Simulation summary

When Ni6InBi (space group No. 25) is calculated with PET-OMat-S (machine-learned potential), the ΔE_f is 0.05 eV atom⁻¹. We ran optB88-vdW on magnesium germanium nitride (space group No. 46) (remark: doubtful: it includes the strain energy of another functional's geometry) and found that its ΔE_f is -0.30 eV atom⁻¹. We ran PBE+U on Ba3Fe2Mn3O12 (space group No. 189) and found that its ΔE_f is -1.99 eV atom⁻¹. We ran GGA-PBE on Rh5CoAl6 (space group No. 65) and found that its ΔE_f is -0.99 eV atom⁻¹. We ran PET-OMAD-S (machine-learned potential) on Pb4SSe2Te (space group No. 6) (remark: doubtful: it includes the strain energy of another functional's geometry) and found that its ΔE_f is -0.46 eV atom⁻¹. As measured, CuSe (P63/mmc) has a formation enthalpy of -39.5 kJ/mol (powder, 298.15 K, calorimetry). We ran GGA-PBEsol on CuSe (space group Fm-3m) and found that its ΔE_f is -0.09 eV atom⁻¹. When AgCuNiSn (space group No. 25) is calculated with vdW-DF-C09 (remark: doubtful: it includes the strain energy of another functional's geometry), the ΔE_f is 0.07 eV atom⁻¹. When TaNb2W3 (space group No. 1) is calculated with r²SCAN, the ΔE_f is -0.07 eV atom⁻¹. When MgZnO2 (space group No. 166) is calculated with SevenNet-0 (machine-learned potential), the ΔE_f is -2.04 eV atom⁻¹. When W3GeSi5 (space group No. 44) is calculated with GGA-PBEsol (remark: doubtful: it includes the strain energy of another functional's geometry), the ΔE_f is -0.36 eV atom⁻¹. When a nanosheet of SnGeBi4Se8 is calculated with PET-OMat-S+D3(BJ) (machine-learned potential), the ΔE_f is -0.32 eV atom⁻¹. When AlIn5N6 (space group No. 157) is calculated with PET-MAD-S 1.6 (machine-learned potential), the ΔE_f is -0.36 eV atom⁻¹. We ran GGA-PBE on SrCaO2 (space group No. 166) and found that its ΔE_f is -2.81 eV atom⁻¹. When L12 Pd3Au (space group No. 221) is calculated with PET-OMAD-S (machine-learned potential), the ΔE_f is -0.05 eV atom⁻¹. We ran GGA-PBEsol on CoPd (space group No. 123) (in the ferromagnetic phase) (remark: doubtful: it includes the strain energy of another functional's geometry) and found that its ΔE_f is 0.11 eV atom⁻¹. We ran GGA-PBE on Zr4Al3C6 (space group P63/mmc) (remark: doubtful: it includes the strain energy of another functional's geometry) and found that its ΔE_f is -0.67 eV atom⁻¹. When WMo3S8 (space group No. 25) is calculated with GGA-PBEsol (remark: doubtful: it includes the strain energy of another functional's geometry), the ΔE_f is -0.97 eV atom⁻¹. When In2SbAs (space group No. 8) (ordered Cm structure) is calculated with GGA-PBEsol, the ΔE_f is -0.12 eV atom⁻¹. Experiment gives ZnSe (α, F-43m) a formation enthalpy of -157.8 kJ/mol (298.15 K, second-law evaluation, uncertainty 13, torsion-effusion vapour pressure). We ran GGA-PBEsol on wurtzite zinc monoselenide and found that its ΔE_f is -0.66 eV atom⁻¹. When MnSnO3 (space group R3c) is calculated with DFT-LDA (remark: doubtful: it includes the strain energy of another functional's geometry), the ΔE_f is -1.74 eV atom⁻¹. When In2AlSbAs2 (space group No. 8) is calculated with PET-OMAD-S (machine-learned potential), the ΔE_f is -0.20 eV atom⁻¹. When Ti3VSi4 (space group No. 47) is calculated with DFT-LDA, the ΔE_f is -0.57 eV atom⁻¹. We ran r2SCAN+D4 on Cd2Sb2Te5 (space group No. 164) (remark: doubtful: it includes the strain energy of another functional's geometry) and found that its ΔE_f is -0.26 eV atom⁻¹. When copper indium oxide (space group No. 99) is calculated with DFT-LDA (remark: doubtful: it includes the strain energy of another functional's geometry), the ΔE_f is -0.92 eV atom⁻¹. When In2NAs (space group No. 6) is calculated with GGA-PBEsol, the ΔE_f is 0.08 eV atom⁻¹. We ran GGA-PBEsol on NiCuAl2 (space group No. 99) and found that its ΔE_f is -0.33 eV atom⁻¹. We ran MACE-MPA-0 (machine-learned potential) on CuInSSe (space group I212121) and found that its ΔE_f is -0.47 eV atom⁻¹. When ScAlN2 (space group No. 12) is calculated with GGA-PBEsol, the ΔE_f is -1.63 eV atom⁻¹. When AlIn2N3 (space group C2/m) is calculated with rev-vdW-DF2, the ΔE_f is 0.00 eV atom⁻¹. We ran GGA-PBEsol on Bi3SbSe3Te3 (space group No. 8) and found that its ΔE_f is -0.26 eV atom⁻¹. We ran PET-OMat-S (machine-learned potential) on Cr2AlNbS6 (space group R3) and found that its ΔE_f is -0.83 eV atom⁻¹. We ran GGA-PBE on IrAg (space group P-6m2) and found that its ΔE_f is 0.37 eV atom⁻¹.